CaLaMgTaO6 (P21, No. 4) was studied in hybrid DFT (HSE06), where its calculated Eg (direct) equals 6.06 eV and its calculated band gap with SOC equals 5.98 eV.
PdPS (Pbcn, No. 60) was studied in HSE06+D3, where its calculated Eg (direct) equals 1.97 eV, its calculated band gap with SOC equals 1.75 eV, its ρ_calc equals 5.44 g cm⁻³ and its energy relative to competing phases equals -68 meV per atom. In experiments on it, the band gap is 1.4 eV (single crystal, 300 to 450 K, thermal gap, twice the activation energy, resistivity vs temperature) and the density is 5.23 g/cm³ (single crystal, from lattice constants, X-ray diffraction).
Within DFT (r2SCAN), Ga2AlN3 (Cmc21) is found to have a calculated Eg (direct) of 3.19 eV. In the lab, Ga2AlN3 (alloy, P63mc) shows a band gap of 4.09 eV (film, photoluminescence peak).
melilite-type Nd2Be2SiO7 was studied in DFT (r2SCAN) (remark: 4f levels left out), where its calculated Eg (direct) equals 5.63 eV.
Ba3Ga3SbSi2O14 (P321, No. 150) was studied in hybrid DFT (HSE06), where its calculated Eg (direct) equals 5.46 eV and its calculated band gap with SOC equals 5.36 eV.
Ruddlesden-Popper Ba2SnO4 was studied in hybrid DFT (HSE06), where its calculated Eg (direct) equals 4.71 eV and its calculated band gap with SOC equals 4.36 eV.
Within hybrid DFT (HSE06), 3R-CuScO2 is found to have a calculated Eg (direct) of 3.64 eV. Experimentally, it has an optical gap of 3.88 eV (3-layer polytype, powder, UV-vis absorption spectra).
Within PBE0, Bi3Al5O12 (Ia-3d, No. 230) is found to have a calculated Eg (direct) of 5.34 eV, a ρ_calc of 6.89 g cm⁻³ and an energy relative to competing phases of 70 meV per atom.
Within hybrid DFT (HSE06), CrO2F2 (P21/c, No. 14) is found to have a calculated Eg (direct) of 4.21 eV.
Within hybrid DFT (HSE06), CaMn3(P2O7)2 (P21/c, No. 14) is found to have a calculated Eg (direct) of 5.39 eV.
Cu2HgSiTe3Se (Cm, No. 8) was studied in hybrid DFT (HSE06), where its calculated Eg (direct) equals 0.78 eV and its calculated band gap with SOC equals 0.55 eV.
Gd4N2S3 (C2/m, No. 12) was studied in hybrid DFT (HSE06), where its calculated Eg (direct) equals 2.27 eV.
Within hybrid DFT (HSE06), Sr2HfS4 (Pbca, No. 61) is found to have a calculated Eg (direct) of 2.41 eV and a calculated band gap with SOC of 2.36 eV.
Within hybrid DFT (HSE06), AgZnGaTe3 (Cm) is found to have a calculated Eg (direct) of 0.98 eV.
LaSbS3 (P21/c, No. 14) was studied in DFT (r2SCAN), where its calculated Eg (direct) equals 1.61 eV.
ZnSnF4 (P-1, No. 2) was studied in hybrid DFT (HSE06), where its calculated Eg (direct) equals 4.11 eV.